1. rock-salt LiBr (space group Fm-3m): PET-OMAD-S (machine-learned potential) arithmetic mean of the Voigt and Reuss shear moduli 19.05 GPa, E_VRH 47.11 GPa, elastic stiffness coefficient c11 53.88 GPa, elastic stiffness coefficient c12 17.79 GPa, elastic stiffness coefficient c44 19.74 GPa, ω_max(Γ) of the simulation cell 211.0 cm-1; vs observed: shear modulus = 14.7 GPa (rock salt, 300 K, Hill average of single-crystal elastic constants, ultrasonic pulse), Young's modulus = 37.67 GPa (NaCl structure, polycrystal, 298 K, Voigt-Reuss-Hill average of single-crystal constants, from single-crystal elastic constants), C11 = 39.4 GPa (300 K), C12 = 18.7 GPa (300 K), C44 = 19.1 GPa (single crystal, 298 K)
2. CaNi2Ga (space group P63/mmc): PBEsol cell volume per atom 17.4 Å³/atom
3. SnO2 (space group C2/m): HSE06 density ρ 5.979 g/cc, unit-cell parameter a 5.933 Å, lattice parameter c 5.575 Å, lattice parameter β (conventional cell) 120.5 °, mean bond length between the Sn site and its 6 nearest neighbours 2.067 Å; vs observed: SnO2 (cassiterite, P42/mnm): density = 6.95 g/cm³ (single crystal)
4. Cd3ZnSe4 (space group Amm2): r2SCAN unit-cell parameter a 4.241 Å, cell length b 8.513 Å, lattice parameter c 12.06 Å, density ρ 5.478 g/cc, mean nearest-neighbour (NN) spacing 2.556 Å
5. rock-salt MgSe (space group Fm-3m, #225), (110) plane strained biaxially by +1.5%: r2SCAN density ρ 4.114 g/cc, mean nearest-neighbour (NN) spacing 2.742 Å, minimum first-shell distance around Mg 2.742 Å, longest Mg–X distance (X = first-shell neighbor) 2.773 Å, lattice strain Δd/d0 of the (110) planes -0.767 %; vs observed: unstrained MgSe (rock salt, Fm-3m): density = 4.2 g/cm³
6. tetragonal WCuNi2 (space group I-4m2, #119): PBEsol cell volume per atom 11.8 Å³/atom
7. cubic MgZn3Se4 (space group P-43m, #215): LDA ΔHf -0.80 eV per atom
8. hexagonal Mg3Pd2PtGa3 (space group P-62m, #189): AM05 (remark: doubtful: it relaxed to a cell whose proportions differ from the given one's by over 8%) D(E) averaged from about 0.2 eV below to about 0.2 eV above EF 0.400 states/eV per atom
9. tetragonal BaMgO2 (space group P4/nmm, #129): HSE06 ΔHf -2.69 eV per atom
10. tetragonal AgCu5 (space group P4/mmm, #123), under uniaxial strain of -0.75% in the [110] direction: r²SCAN+SOC D(E) averaged from about 0.2 eV below to about 0.2 eV above EF 0.289 states/eV per atom
11. rhombohedral Fe2Co2Al (space group R-3m, #166): PBEsol bulk modulus 199 GPa
12. orthorhombic Zr4PtCu (space group Cmmm, #65): r2SCAN D(E) averaged from about 0.2 eV below to about 0.2 eV above EF 0.709 states/eV per atom, intraband plasma frequency ωp (isotropic average) 3.530 eV, direction-averaged resistivity scaling figure of merit (ρ0λ) 15.62 10⁻¹⁶ Ω m²
13. trigonal Cd3Zn3S5Se (space group P3m1, #156): r2SCAN cell volume per atom 22.9 Å³/atom
14. trigonal Pt3CuAl2 (space group P3m1, #156), (0001) plane strained biaxially by +2.4%: PBEsol cell volume per atom 14.9 Å³/atom
15. cubic Rb2SiH6 (space group Fm-3m, #225): HSE06 calculated smallest direct gap 3.555 eV
16. tetragonal CaMgO2 (space group P4/nmm, #129): rigid-ion Morse (force field) cell volume per atom 13.0 Å³/atom
17. monoclinic SrGeS2 (space group Pm, #6): MS1 effective mass of electrons 0.53 m₀
18. Ag: SG4 D(E) averaged from about 0.4 eV below to about 0.4 eV above EF 0.262 states/eV per atom
19. chalcostibite-type CuSbSe2: AM05 calculated electronic band gap 0.53 eV; vs observed: optical gap = 1.05 eV
20. GaVO4 (space group Fd-3m): AM05 (remark: doubtful) effective mass of electrons 1.84 m₀
21. tetragonal CsIn2NbTe4 (space group I-42m, #121): PBEsol reciprocal of the direction-averaged inverse hole effective mass 0.378 m₀, arithmetic mean of the Voigt and Reuss shear moduli 5.76 GPa, E_VRH 15.51 GPa, elastic stiffness coefficient c11 45.21 GPa, elastic stiffness coefficient c12 11.30 GPa, elastic stiffness coefficient c13 6.56 GPa
22. trigonal KSnP (space group P3m1, #156): ωB97X calculated smallest direct gap 5.715 eV
23. CsRbO2 (space group Imm2): MS-PBEl effective mass of electrons 0.66 m₀
24. hexagonal CdZnSSe (space group P6_3mc, #186): PET-MAD-S 1.6 (machine-learned potential) orientation-averaged phonon thermal conductivity at 300 K 9.710 W/(m·K), lattice thermal conductivity perpendicular to the c axis at 300 K 10.76 W/(m·K), c-axis κ_lat at 300 K 7.620 W/(m·K), average lattice thermal conductivity of the isotopically pure crystal at 300 K 10.13 W/(m·K)
25. trigonal La2YO3 (space group P-3m1, #164), (0001) plane strained biaxially by -2.4%: PBEsol calculated electronic band gap 0.00 eV
26. hexagonal Rb3AsO4 (space group P6_3, #173): r2SCAN frequency of the lowest Γ-point optical mode (negative values denote imaginary frequencies) 38.35 cm-1, ⟨ε∞⟩ 2.131, long-wavelength refractive index n∞ averaged over polarisation directions 1.460, optical birefringence (extraordinary minus ordinary) 0.012
27. orthorhombic GaAl4N5 (space group Imm2, #44), uniaxial ε_[100] = +1%, ε⊥ = 0: WC calculated electronic band gap 3.13 eV
28. orthorhombic Ta2PtPd (space group Cmmm, #65): TM (remark: doubtful: it includes the strain energy of another functional's geometry) ΔHf -0.45 eV per atom
29. triclinic SrAs2Se2S2 (space group P1, #1): optB88-vdW ΔHf -0.74 eV per atom
30. MoAsP (space group Pmn21): SCAN (remark: doubtful: it includes the strain energy of another functional's geometry) mixing enthalpy with respect to P-6m2 MoAs2 and P-6m2 MoP2 11.20 meV/atom
31. tetragonal MoPt2Ag (space group P4/mmm, #123): MACE-MPA-0 (machine-learned potential) frequency of the lowest Γ-point optical mode (negative values denote imaginary frequencies) 73.30 cm-1
32. tetragonal In2CdF4 (space group I4/mmm, #139): rVV10 elastic stiffness coefficient c13 18.67 GPa, elastic stiffness coefficient c33 38.72 GPa, elastic stiffness coefficient c44 17.38 GPa, Hill-averaged Poisson ratio 0.273